Calculated properties

With PET-OMat-S (machine-learned potential), we obtain for Er2PdAg (P4/mmm) a lowest zone-center optical phonon frequency (negative if imaginary) of 64.93 cm⁻¹.

Calculations on Zr4AuAg (P4/mmm) with DFT (PBEsol) yield an elastic stiffness constant C<sub>33</sub> of 149.7 GPa, an elastic stiffness constant C<sub>44</sub> of 70.96 GPa, a direction-averaged Drude plasma frequency of 3.728 eV, an in-plane Drude plasma frequency of 3.566 eV, a bare c-axis plasma frequency ω<sub>p</sub>,c of 4.032 eV and an orientationally averaged ρλ figure of merit of 17.33 10⁻¹⁶ Ω m².

Calculations on CoZn<sub>3</sub> intermetallic (#139) (using the CoPt<sub>3</sub> cell parameters) with DFT (r2SCAN) yield a lowest zone-center optical phonon frequency (negative if imaginary) of 105.9 cm⁻¹.

With DFT (PBEsol), we obtain for Ba3In2As2P2 (C2) (remark: doubtful) an orientationally averaged electronic relative permittivity ε<sub>r</sub>,∞ of 10.77 and a directionally averaged long-wavelength refractive index of 3.281.

In experiments on HgS (F-43m), the volume is 25.05 Å³/atom (diffraction). With TPSS, we obtain for metacinnabar (HgS) an average volume per atom of 27.1 Å^3/atom.

With r2SCAN+SOC, we obtain for NbRhPtAg intermetallic (#119) a formation energy per atom of -0.37 eV/atom.

With DFT (PBEsol), we obtain for FePt<sub>2</sub>Ni intermetallic (#123) ((001) in-plane biaxial strain of +0.5%) (remark: without LO-TO splitting) a highest optical phonon frequency at Γ of 234 cm⁻¹.

With PET-OMAD-S (machine-learned potential), we obtain for SrPbTeO<sub>6</sub> (#149) (remark: without LO-TO splitting) a highest optical phonon frequency at Γ of 640 cm⁻¹.

Calculations on In<sub>7</sub>AsSb<sub>6</sub> (#160) with PET-MAD-S 1.6 (machine-learned potential) yield a bulk modulus B<sub>0</sub> of 45 GPa.

With DFT (PBEsol), we obtain for Rb2MgZn2Se4 (C2/m) an electron effective mass m* of 0.18 m_0.

Calculations on PbMgC<sub>2</sub>O<sub>6</sub> (#148) with hybrid DFT (HSE06) yield a lowest zone-center optical phonon frequency (negative if imaginary) of 84.86 cm⁻¹.

Calculations on YScCuAg (F-43m) with LDA (VWN) yield a density of states within about 0.2 eV of the Fermi energy of 0.700 states/eV per atom and a ⟨v<sub>F</sub>⟩ of 4.330 10⁵ m/s.

With HSE12s, we obtain for strontium indium nitride (SrInN) (#129) a bulk modulus B<sub>0</sub> of 66 GPa.

Calculations on SnGeSeTe (R3m) (-3% biaxial strain in the (0001) plane) with DFT (r2SCAN) yield a strain perpendicular to the (0001) plane of 5.444 %.

Calculations on Lu<sub>3</sub>GeS<sub>2</sub> (#164) (using the Sc<sub>3</sub>GeS<sub>2</sub> cell parameters) with DFT (PBEsol) yield a ρλ along the c-axis of 21.72 10⁻¹⁶ Ω m².

With DFT (PBEsol), we obtain for Sc<sub>3</sub>Au<sub>2</sub>Rh intermetallic (#123) a product of resistivity and electron mean free path in the ab plane of 8.363 10⁻¹⁶ Ω m², a ρλ along the c-axis of 12.14 10⁻¹⁶ Ω m², a ν (Hill average) of 0.369, a polycrystalline longitudinal sound velocity of 4.255 km s⁻¹, a v<sub>t</sub> (polycrystal) of 1.938 km s⁻¹ and a Debye temperature derived from elastic moduli of 248.2 K.

Calculations on magnesium zinc tin arsenide (MgZnSn<sub>2</sub>As<sub>4</sub>) (#82) ((100) in-plane biaxial strain of +1%) with r2SCAN+D3(BJ)-ATM yield an average volume per atom of 26.4 Å^3/atom.

Calculations on lithium zinc gallium oxide (LiZn<sub>2</sub>GaO<sub>4</sub>) (#121) with v2-sregTM yield a calculated E<sub>g</sub> of 1.88 eV.

Calculations on Zn<sub>4</sub>S<sub>2</sub>SeTe (#38) with DSH yield a calculated E<sub>g</sub>^dir of 2.204 eV.

With DFT-LDA, we obtain for CdInPS (R3m) (-2.4% uniaxial strain along [0001]) a calculated E<sub>g</sub>^dir of 0.562 eV.

Calculations on MnIr<sub>5</sub> intermetallic (#10) with DFT (r2SCAN) yield a density of states within about 0.4 eV of the Fermi energy of 0.846 states/eV per atom, a spin polarisation of the electronic states near the Fermi level of 23.57 % and a maximum spin magnetic moment on a single atom of 3.445 Bohr magnetons.

With r2SCAN+SOC, we obtain for Sc<sub>4</sub>BiAs<sub>2</sub>Te (#65) a calculated E<sub>g</sub> of 0.00 eV.

Measurements on MgTiO3 (R-3) find a volume of 10.25 Å³/atom (diffraction). With MACE-MPA-0 (machine-learned potential), we obtain for orthorhombic perovskite MgTiO<sub>3</sub> (#62) an average volume per atom of 10.1 Å^3/atom.

Calculations on ZnGaPO (#29) with DFT (PBEsol) (remark: doubtful) yield a static dielectric constant κ of 13.6.